At the r2SCAN+rVV10 level, the (120) surface of InAlSb2 (space group Pna21) shows an ionization energy of 4.9 eV.

At the DFT (r2SCAN) level, Sc8C5F3 (space group P-4m2) shows a density of 3.88 g/cc, a formation energy ΔE_cp relative to the most competing phases of 64 meV/atom, an atomisation energy per atom of 6.13 eV per atom and a N(E_F) of 0.20 per eV per atom.

At the DFT (r2SCAN) level, CsNb8O14 (space group C2/m) shows a shear elastic modulus of 106 GPa and a modulus of elasticity of 265 GPa.

According to r2SCAN+U, CoGeO3 (space group C2/c) has a density of 5.38 g/cc and a formation energy ΔE_cp relative to the most competing phases of 12 meV/atom.

At the r2SCAN+rVV10 level, a (111)-oriented surface of antifluorite dilithium telluride shows an E_surf of 0.3 J m⁻².

According to DFT (r2SCAN), Li6SrMg4Si2Te2Se2 (space group R-3m) has a r2SCAN high-frequency relative permittivity of 6.86.

At the DFT (r2SCAN) level, CsHf4Ta2N9 (space group P-1) shows a density of 8.21 g/cc, a formation energy ΔE_cp relative to the most competing phases of 39 meV/atom and an atomisation energy per atom of 6.87 eV per atom.

At the DFT (PBEsol) level, the (100) surface of La2AlIrO6 (space group P21/c) shows an E_surf of 1.6 J m⁻².

According to r2SCAN+rVV10, DyInS2 (space group R-3m) has a shear elastic modulus of 28 GPa and a modulus of elasticity of 70 GPa.

According to DFT (r2SCAN), NaCa3SbO6 (space group R-3c) has a K_0 of 101 GPa.

At the r2SCAN+rVV10 level, Ga2SbO5 (space group Cmcm) shows a shear elastic modulus of 51 GPa and a modulus of elasticity of 138 GPa.

At the DFT (r2SCAN) level, InAsO4 (indium orthoarsenate) (space group Pbcn) shows a net magnetic moment μ of 0.0 μB/atom.

At the r2SCAN+rVV10 level, GaMoTe2Se (space group R3m) shows a V/N of 25 Å³ per atom.

At the DFT (r2SCAN) level, Ni5Zn6Ga2 (space group I-43m) shows a V/N of 12 Å³ per atom.

At the DFT (r2SCAN) level, Sr16PtTe15O64 (space group P2) shows a V/N of 15 Å³ per atom.

At the DFT (r2SCAN) level, fluorite-type magnesium dihydride shows a K_0 of 62 GPa. In experiments on MgH2 (PbO2 type), the bulk modulus is 44 GPa.

According to r2SCAN+rVV10, Ta3Mo3N4 (space group P4mm) has an elongation of the Wulff shape of 1, a flatness of the minimum-surface-energy crystal shape of 1.53, a Wulff area fraction of the main facet family of 42 %, a Wulff-shape surface energy Σγ_hkl A_hkl/ΣA_hkl of 2.41 J m⁻², a formation energy at a particle size of 5 nm of -0.682 eV per atom and a sphericity Ψ of the equilibrium particle shape of 0.85.

According to G0W0 with spin-orbit coupling, CsVO2Cl2 (space group Pnma) has a calculated energy gap of 6.0 eV.

According to DD-r2SCANH with spin-orbit coupling, Al7P5Se3 (space group P3m1) has an energy by which the lowest direct gap exceeds the band gap with the DD-r2SCANH functional of 0.03 eV.

According to DFT-LDA, Sc4NbGe3 (space group I4/mcm) has a K_0 of 113 GPa.

At the DFT (PBEsol) level, MgB2C2 (space group P-31m) shows a shear elastic modulus of 106 GPa and a modulus of elasticity of 260 GPa.

According to a hybrid's calculation of manganese's light (HSE06 ΔSCF on r2SCAN+U's structure, scaled to measurement), Sr3(SO4)F4 (space group Pmma) has a Mn²⁺ emission energy of 2.02 eV.

At the r2SCAN+U level, MgNiPt3O8 (space group R-3m) shows a heat of formation of -1.1 eV per atom.

According to DFT (r2SCAN), BaBeO2 (space group R-3c) has a K_0 of 78 GPa.

According to DFT (r2SCAN), a (310)-oriented surface of In3TaTe4 (space group I-43m) has an E_surf of 0.1 J m⁻².

According to DFT (r2SCAN), LaRuIrSi2 (space group I-4m2) has a shear elastic modulus of 96 GPa and a modulus of elasticity of 235 GPa.

According to DFT (r2SCAN), a (013)-oriented surface of Y2Ni2Sn (space group Immm) (no spin) has an E_surf of 1.4 J m⁻².

At the HSE06, as a correction to r2SCAN+rVV10 level, a (110)-oriented surface of Pb3O2(OH)2 (space group I-4) shows an ionization potential from the HSE06 hybrid functional of 5.25 eV and a depth of the HSE06 conduction band minimum below the vacuum level of 1.96 eV.

According to DFT (r2SCAN), a (113)-oriented surface of Ni6V2O9 (space group P-1) has an ionization energy of 3.8 eV.

According to DFT (r2SCAN), Zr4Fe6AlSi (space group P-3m1) has a K_0 of 138 GPa.

According to hybrid DFT (HSE06), CsKZn2O3 (space group Cm) has a net magnetic moment μ of 0.0 μB/atom.

At the DFT (r2SCAN) level, MnIrTe (space group F-43m) shows a K_0 of 129 GPa.